1. Fe3Sn2Pb (space group P-6m2): r²SCAN magnetization M 1.26 μB per atom
2. GeMn2 (space group #194), sheared by +3% between the [0001] and [11-20] axes: r²SCAN magnetization M 2.14 μB per atom
3. GaMoO3 (space group #11): r²SCAN (remark: not the ground state) magnetization M 0.60 μB per atom
4. GaMnO3 (space group #194): optB86b-vdW magnetization M 0.80 μB per atom
5. 2H-VTe2 (space group P63/mmc): TM magnetization M 0.32 μB per atom
6. Hf2ZrTa3Mn6 (space group Cmmm): optB86b-vdW magnetization M 0.09 μB per atom
7. L21 Co2GeMn, under an applied pressure of 7.5 GPa: HSE06 magnetization M 1.31 μB per atom [experiment: Co2GeMn (Fm-3m) at ambient pressure: saturation moment per atom = 1.232 μB]
8. TiCoNiAl3 (space group I4/mmm): LDA magnetization M 0.00 μB per atom
9. MnS6SnTa (space group #156): LDA magnetization M 0.32 μB per atom
10. AsCo2SiY (space group #107): mBEEF magnetization M 0.27 μB per atom
11. AlCo2Ge5Ni4 (space group #139): PBEsol magnetization M 0.07 μB per atom
12. alpha-O4Sr2V (space group #139), biaxially strained by +1% in the (001) plane: r²SCAN+SOC magnetization M 0.14 μB per atom